CdIr2O6 [P-31m] was studied in r2SCAN, where its average volume per atom equals 12 A^3/atom.

tetragonal ZnSrSb2 [P4/nmm] was studied in r²SCAN+rVV10, where its average volume per atom equals 27 A^3/atom. Measurements on ZnSrSb2 (Pnma) find a volume of 28.08 Å³/atom (diffraction).

Within r²SCAN+rVV10, Rb2OsF6 [P-3m1] is found to have an average volume per atom of 16 A^3/atom.

Within r²SCAN+U, Mg3NiFe2O8 [R-3m] is found to have an average volume per atom of 10 A^3/atom.

γ-TeO2 [P212121] was studied in HSE06, where its average volume per atom equals 16 A^3/atom. As measured, it has a volume of 15.23 Å³/atom (diffraction).

monoclinic Fe3Sr2As4 [P2/c] was studied in r2SCAN, where its average volume per atom equals 22 A^3/atom.

Within r²SCAN+U, cubic Mn2Ba3O5 [I2_13] is found to have an average volume per atom of 21 A^3/atom.

Within r²SCAN+rVV10, tetragonal CrMnKTe2 [P4_2/mmc] is found to have an average volume per atom of 28 A^3/atom.

orthorhombic NbSc2LiO6 [Pmn2_1] was studied in r2SCAN, where its average volume per atom equals 12 A^3/atom.

Within r2SCAN, Mn4TaS8 [R3m] is found to have an average volume per atom of 20 A^3/atom.

Within r2SCAN, Na2Co3Ni9As7 [P-6] is found to have an average volume per atom of 13 A^3/atom.

triclinic MnCuF4 [P-1] was studied in r²SCAN+rVV10, where its average volume per atom equals 12 A^3/atom.

CaV2O5 [Cmcm] was studied in r2SCAN, where its average volume per atom equals 14 A^3/atom.

Within r²SCAN+rVV10, monoclinic MnBi2O3F3 [P2_1] is found to have an average volume per atom of 13 A^3/atom.

orthorhombic Nb2Fe2O7 [Imm2] was studied in r²SCAN+U, where its average volume per atom equals 13 A^3/atom.

Within HSEsol, tetragonal Zn2SiSe4 [I-42m] is found to have an average volume per atom of 23 A^3/atom.

monoclinic Mn2Li2O5 [C2/m] was studied in r²SCAN+U, where its average volume per atom equals 9 A^3/atom.

Within PBE, cubic NiBaF2 [Fm-3m] (no spin) is found to have an average volume per atom of 17 A^3/atom.

Within r2SCAN, orthorhombic In7SrK2 [Cmcm] is found to have an average volume per atom of 30 A^3/atom.

Within r2SCAN, tetragonal AlCuMn2Ba2P4 [P-4m2] is found to have an average volume per atom of 21 A^3/atom.

Within r2SCAN, orthorhombic NaSi6 [Cmcm] is found to have an average volume per atom of 19 A^3/atom.

monoclinic FeBi2KO6 [P2_1] was studied in r2SCAN, where its average volume per atom equals 13 A^3/atom.

Within r2SCAN, orthorhombic Al2NiFe [Pmmm] is found to have an average volume per atom of 12 A^3/atom.

Within r2SCAN, tetragonal AlCdLaO4 [I4mm] is found to have an average volume per atom of 12 A^3/atom.